We ran SevenNet-0 (machine-learned potential) on L12 PtNi$_{3}$ and found that its volume is 12.1 Å³ per atom. We ran DFT-PBEsol on MoNiSi$_{2}$ in Pmn2$_{1}$, no. 31 (lattice parameters set to TiNiSi$_{2}$ values) and found that its density of states within about 0.2 eV of the Fermi level is 0.451 states/eV per atom. When BaSrHf2O6 (barium strontium hafnium oxide) in No. 123 (biaxially strained by -0.8% in the (001) plane) is calculated with DFT-PBE, the lattice constant a is 4.151 Å, the lattice constant c is 8.401 Å, the density is 7.776 g/cm³, the mean distance to the nearest neighbour is 2.250 Å, the shortest distance from O to its first shell of neighbours is 2.072 Å and the longest distance from O to its first shell of neighbours is 2.128 Å. We ran DFT-PBE on Ca2Ni7ZnP3 in I-4m2 and found that its largest spin moment on one atom is 0.000 μB. We ran DFT-PBE on Sn2CSi in P3m1 (at 4.5 GPa) and found that its lattice constant a is 3.835 Å, its lattice constant c is 6.522 Å, its density is 5.546 g/cm³, its mean distance to the nearest neighbour is 2.296 Å and its mean distance from the C site to its 4 nearest neighbours is 2.275 Å. When BaSr$_{2}$Ru$_{3}$O$_{9}$ in Cmmm, no. 65 is calculated with SevenNet-l3i5 (machine-learned potential), the lowest optical phonon at the zone centre (negative if imaginary) is -92.97 cm⁻¹. When Sc$_{2}$InN$_{3}$ in C2/m, no. 12 (C2/m configuration, 50% heteroatomic pairs) is calculated with DFT-PBEsol, the density is 5.851 g/cm³, the mean distance to the nearest neighbour is 2.234 Å, the lattice constant a is 16.60 Å, the lattice constant b is 3.212 Å, the lattice constant c is 5.560 Å and the β of the conventional cell is 109.1 °. Experiment gives unstrained SrO (Fm-3m) a volume of 17.19 Å³/atom (298 K, diffraction). We ran rigid-ion Morse (force field) on rocksalt SrO in Fm$\bar{3}$m, no. 225 (under uniaxial strain of +2% in the [001] direction) and found that its volume is 17.3 Å³ per atom.